Computed values

simple cubic Ge by DFT (LDA) -> atomic volume 18.8 A^3/atom; vs expt.: Ge (Fd-3m): volume = 22.64 Å³/atom (298 K, diffraction)
Na₃LiZn₂S₄ (Imm2) by DFT-r2SCAN -> atomic volume 19.6 A^3/atom
BeZnO2 (P3m1) by optB88-vdW -> atomic volume 9.5 A^3/atom
SiGe₇ (Pmm2), +2% (100) biaxial strain by Tersoff (force field) -> atomic volume 23.0 A^3/atom
GeSi₃O₈ (C2/m), +1% (100) biaxial strain by SevenNet-0+D3(BJ) (machine-learned potential) -> atomic volume 8.4 A^3/atom
Au₂GaAlS₄ (I4̄) by DFT-PBE -> atomic volume 21.5 A^3/atom
Ga₂AlP₂As (P3m1) by GFN1-xTB (tight binding) -> atomic volume 22.4 A^3/atom
beta-Sn3N4 (P63/m), +1.5% uniaxial strain along [0001] by DFT-r2SCAN -> atomic volume 16.8 A^3/atom
In₂TeS (Ima2) by DFT (LDA) -> atomic volume 27.2 A^3/atom
HfAlC₂ (R3̄m) by LAK -> atomic volume 11.3 A^3/atom
tetragonal SiS2 (I-42d), +0.8% biaxial strain in the (001) plane by DFT-PBE -> atomic volume 23.3 A^3/atom; vs expt.: unstrained SiS2 (I-42d): volume = 21.34 Å³/atom (diffraction)
Ca₂Fe₂OS₂F₂ (I4/mmm) by DFT-PBEsol -> atomic volume 13.9 A^3/atom
HfTiN₂ (P4/mmm), -1% (100) biaxial strain by PET-OMat-S (machine-learned potential) -> atomic volume 10.6 A^3/atom
CsCl-type NaI by TPSS -> atomic volume 33.2 A^3/atom; vs expt.: NaI (Fm-3m): volume = 33.90 Å³/atom (diffraction)
Zr₂TiSnS₈ (C2/m), +2.4% (100) biaxial strain by DFT (LDA) -> atomic volume 21.6 A^3/atom
manganite (HMnO₂) by CHGNet 0.3.0 (machine-learned potential) -> atomic volume 9.0 A^3/atom; vs expt.: volume = 8.45 Å³/atom (diffraction)
trigonal Te by DFT-PBE -> atomic volume 35.0 A^3/atom; vs expt.: volume = 34.00 Å³/atom (diffraction)
SiWO₅ (I4mm) by r2SCAN+D3(BJ) -> atomic volume 14.6 A^3/atom
Pb₂Si₃C₂Ge₃ (R3m) by DFT-r2SCAN -> atomic volume 20.0 A^3/atom
Ce2GaSb4As (I4mm), -1.2% biaxial strain in the (001) plane by DFT-r2SCAN -> atomic volume 24.5 A^3/atom
Zr₃TiO₈ (I4̄2m) by PET-OMAD-S (machine-learned potential) -> atomic volume 10.9 A^3/atom
cubic HfO₂ by DFT-PBEsol -> atomic volume 10.7 A^3/atom; vs expt.: volume = 11.15 Å³/atom (diffraction)
Ti₃NbN₄ (I4/mmm), +1% (110) biaxial strain by DFT-PBE -> atomic volume 10.0 A^3/atom
rock-salt SrSe (Fm-3m) by revPBE -> atomic volume 32.2 A^3/atom; vs expt.: volume = 30.23 Å³/atom (diffraction)